DFT results

PbLaZnNbO6 (R3) / r²SCAN / formation energy: -2.57 eV/atom
monoclinic Al3AsGaN3 (Pm) / GGA-PBEsol / minimum optical phonon frequency ω_min at the Γ point (imaginary modes negative): 94.81 cm-1
NiAs-type niobium monosulfide, -1% axial strain in the [1-100] direction / MACE-MPA-0 (machine-learned potential) / V/N: 15.7 A^3/atom [experiment: unstrained NbS (P63/mmc): volume 15.42 Å³/atom (diffraction)]
ZnO (I4cm) / PBEsol+U / computed smallest valence-to-conduction band gap at the same k-point: 1.668 eV [experiment: ZnO (hexagonal, P63mc): band gap 3.3 eV]
rhombohedral Au2Cl6SnSr (R-3) / r²SCAN / average electron effective mass: 0.64 m_0
orthorhombic Ca4NPTe (Cmcm), fixed Ca4NAsTe cell / HISS / computed smallest valence-to-conduction band gap at the same k-point: 2.277 eV
In7P2As2Sb3 (R3m) / TASK / computed energy gap: 0.00 eV
Zr6Ta3IrRh2 (Cmmm) / r²SCAN+D3(BJ) / DOS within ~0.4 eV of E_F: 0.823 states/eV per atom / ΔH_mix relative to Zr2TaRh (P4/mmm) and Zr2TaIr (P4/mmm): -4.809 meV/atom